{"formula": "TlPbTe2F2", "sg": "P4mm, no. 99", "xc": "a learned potential, on a structure that the potential relaxed and DFT didn't", "mean atomic volume of the structure optimised with a machine-learned potential and not with DFT [A^3/atom]": 26.55, "formation energy from a machine-learning potential on its own relaxed structure without DFT relaxation [eV per atom]": -1.153, "MLIP energy above competing phases (MLIP-relaxed structure, no DFT relaxation) [meV/atom]": 89}
{"formula": "yttrium niobate", "sg": "Pnna, no. 52", "xc": "a learned potential, on a structure that the potential relaxed and DFT didn't", "mean atomic volume of the structure optimised with a machine-learned potential and not with DFT [A^3/atom]": 12.04, "formation energy from a machine-learning potential on its own relaxed structure without DFT relaxation [eV per atom]": -3.492, "MLIP energy above competing phases (MLIP-relaxed structure, no DFT relaxation) [meV/atom]": -109, "lab value": "YNbO4 (C2/c): volume 12.36 Å³/atom (diffraction)"}
{"formula": "KPtZn", "sg": "Pnma", "xc": "a learned potential, on a structure that the potential relaxed and DFT didn't", "mean atomic volume of the structure optimised with a machine-learned potential and not with DFT [A^3/atom]": 21.20, "formation energy from a machine-learning potential on its own relaxed structure without DFT relaxation [eV per atom]": -0.083, "MLIP energy above competing phases (MLIP-relaxed structure, no DFT relaxation) [meV/atom]": 340}
{"formula": "Li2Pd3Cu2", "sg": "P-3m1, no. 164", "xc": "a learned potential, on a structure that the potential relaxed and DFT didn't", "mean atomic volume of the structure optimised with a machine-learned potential and not with DFT [A^3/atom]": 13.15, "formation energy from a machine-learning potential on its own relaxed structure without DFT relaxation [eV per atom]": -0.248, "MLIP energy above competing phases (MLIP-relaxed structure, no DFT relaxation) [meV/atom]": 49}
{"formula": "KTl2", "sg": "P63/mmc, no. 194", "xc": "a learned potential, on a structure that the potential relaxed and DFT didn't", "mean atomic volume of the structure optimised with a machine-learned potential and not with DFT [A^3/atom]": 31.59, "formation energy from a machine-learning potential on its own relaxed structure without DFT relaxation [eV per atom]": -0.134, "MLIP energy above competing phases (MLIP-relaxed structure, no DFT relaxation) [meV/atom]": 21}
{"formula": "La3Y2Ge3", "sg": "P63/mcm", "xc": "a learned potential, on a structure that the potential relaxed and DFT didn't", "mean atomic volume of the structure optimised with a machine-learned potential and not with DFT [A^3/atom]": 27.59, "formation energy from a machine-learning potential on its own relaxed structure without DFT relaxation [eV per atom]": -0.803, "MLIP energy above competing phases (MLIP-relaxed structure, no DFT relaxation) [meV/atom]": 32}
{"formula": "KBSe2", "sg": "C2/c, no. 15", "xc": "a learned potential, on a structure that the potential relaxed and DFT didn't", "mean atomic volume of the structure optimised with a machine-learned potential and not with DFT [A^3/atom]": 24.48, "formation energy from a machine-learning potential on its own relaxed structure without DFT relaxation [eV per atom]": -0.739, "MLIP energy above competing phases (MLIP-relaxed structure, no DFT relaxation) [meV/atom]": 29}
{"formula": "TaNI2", "sg": "Imm2, no. 44", "xc": "a learned potential, on a structure that the potential relaxed and DFT didn't", "mean atomic volume of the structure optimised with a machine-learned potential and not with DFT [A^3/atom]": 27.48, "formation energy from a machine-learning potential on its own relaxed structure without DFT relaxation [eV per atom]": -0.356, "MLIP energy above competing phases (MLIP-relaxed structure, no DFT relaxation) [meV/atom]": 383}